Computed values

Calculations on Ge2Sb2Te5 (Cm, monoclinic) (uniaxial strain ∥ [010]: -1.2%) with HSEsol yield a calculated energy gap of 0.00 eV. In the lab, unstrained Ge2Sb2Te5 (alloy, P-3m1) shows an optical gap of 0.5 eV (optical absorption edge).
With GGA-PBEsol, we obtain for InAlN2 (Cm, monoclinic) ((001) plane strained biaxially by +0.75%) an atomic volume of 12.9 Å^3/atom.
With RPBE, we obtain for Al4NiRu2Mn (Cmmm, orthorhombic) (remark: doubtful: it includes the strain energy of another functional's geometry) a ΔE_f of -0.57 eV/atom.
Calculations on fluorite-type CoSi2 (Fm-3m, cubic) ((001) in-plane biaxial strain of +2%, no out-of-plane cell relaxation) with r²SCAN yield an electronic DOS in a window of about ±0.2 eV centered on the Fermi energy of 0.337 states/eV per atom and a mean Fermi velocity ⟨v_F⟩ of 7.674 10⁵ m/s.
Calculations on rock-salt NiO ((001) plane strained biaxially by +1%) with GGA-PBEsol (remark: not the ground state) yield an atomic volume of 8.8 Å^3/atom. Measurements on unstrained NiO (Fm-3m) find a volume of 9.12 Å³/atom (diffraction).
Calculations on ZrHf3O8 (Pmm2, orthorhombic) with GGA-PBEsol yield a cell parameter a of 3.561 Å, a unit-cell parameter b of 7.121 Å, a lattice parameter c of 5.142 Å, a crystal density of 9.611 g cm⁻³ and an average nearest-neighbour interatomic distance of 2.061 Å.
Calculations on SnZrTi2O8 (I-4, tetragonal) (under uniaxial strain of +2.4% in the [001] direction, other dimensions fixed) with GGA-PBEsol yield a hole conductivity effective mass (directional harmonic mean) of 3.017 m_e, an E_strain of 4.028 meV per atom and a uniaxial stress (+ tensile, − compressive) of 5.348 GPa.
With GGA-PBE, we obtain for W2GeSiO8 (Cmm2, orthorhombic) (remark: doubtful: this method may have relaxed the cell to another structure than the given one) an atomic volume of 10.9 Å^3/atom.
Calculations on Ni3Fe2 (I4/mmm, tetragonal) with r²SCAN (remark: doubtful: it includes the strain energy of another functional's geometry) yield a ΔE_f of -0.08 eV/atom.
With MACE-MPA-0 (machine-learned potential), we obtain for NiPt7 (P2/m, monoclinic) ((001) plane strained biaxially by +2%) an atomic volume of 15.5 Å^3/atom.
With PBE0, we obtain for Bi2FeAlO6 (R3) (+3% uniaxial strain along [0001]) a maximum local spin moment of 4.188 μB.
Calculations on BiSbSTe2 (Cm, monoclinic) ((100) in-plane biaxial strain of +1.6%, no out-of-plane cell relaxation) with PBE+D3(BJ) yield an average nearest-neighbour interatomic distance of 2.930 Å, a shortest S–neighbor distance in the first coordination shell of 2.718 Å and a maximum first-shell bond length around sulfur of 3.064 Å.
Calculations on Al2LuYO6 (I-42m, tetragonal) (at the lattice parameters of LaLuAl2O6) with GGA-PBE yield a calculated energy gap of 3.78 eV.
With MACE-MPA-0 (machine-learned potential), we obtain for Cd2BiTaO6 (R-3) a frequency of the lowest Γ-point optical mode (negative values denote imaginary frequencies) of -60.07 cm-1.
With optB88-vdW, we obtain for CdKCl3 (Pm-3m, cubic) an atomic volume of 28.6 Å^3/atom.
Calculations on Mn3Cr4KO12 (Im-3, cubic) with PBE+U yield a ΔE_f of -2.09 eV/atom.